Simulation summary

* PbInFeF6 [P3m1]: DFT (r2SCAN) atomic volume 15.0 Å³/atom
* GaAl₆BN₈ [F-43m, no. 216], under an applied pressure of 3 GPa: PBE0 calculated direct gap Eg,dir 5.218 eV
* KHI2 [I4/mcm]: DFT (r2SCAN) (remark: without LO-TO splitting) highest-frequency Γ mode without LO–TO splitting 753 cm^-1
* ScAuS₂ [P3m1, no. 156]: PET-MAD-S 1.6 (machine-learned potential) (remark: without LO-TO splitting) highest-frequency Γ mode without LO–TO splitting 370 cm^-1
* WMoRu₃Ag₃ [Amm2, no. 38]: r2SCAN+SOC atomic volume 15.4 Å³/atom
* GdTaO₄ [P2/c, no. 13]: CHGNet 0.3.0 (machine-learned potential) atomic volume 13.0 Å³/atom; vs experimental value: volume = 12.61 Å³/atom (diffraction)
* ZrTiPd₂Si₄ [P4mm, no. 99]: DFT (PBEsol) atomic volume 15.1 Å³/atom
* Ti₂PdPtZn₂In₂ [P-4m2, no. 115]: DFT (PBEsol) E_form -0.40 eV atom⁻¹
* B₂Cl₃I₃ [P-6, no. 174], under an applied pressure of 1 GPa: DFT (LDA) (remark: without LO-TO splitting) highest-frequency Γ mode without LO–TO splitting 929 cm^-1
* Cs₂NaLiTeSe [I2₁2₁2₁, no. 24]: PET-OMat-S (machine-learned potential) transverse sound velocity vt of the polycrystalline aggregate 1.426 km s⁻¹, Debye characteristic temperature from elastic data 143.1 K
* Ir2CuZn [P4mm]: DFT (PBEsol) density of states N(E) averaged over approximately EF ± 0.2 eV 0.717 states/eV per atom, mean magnitude of the group velocity on the Fermi surface 3.611 10⁵ m/s, Hill shear modulus 101.0 GPa, Young's modulus E in the Hill approximation 262.8 GPa, elastic stiffness constant C11 427.0 GPa, elastic stiffness constant C12 127.8 GPa
* 3R-CuAlO₂, (10-10) biaxial strain, ε = +0.5%: PET-OMat-S (machine-learned potential) strain energy per atom 0.717 meV/atom, mean biaxial stress (tension positive) 2.199 GPa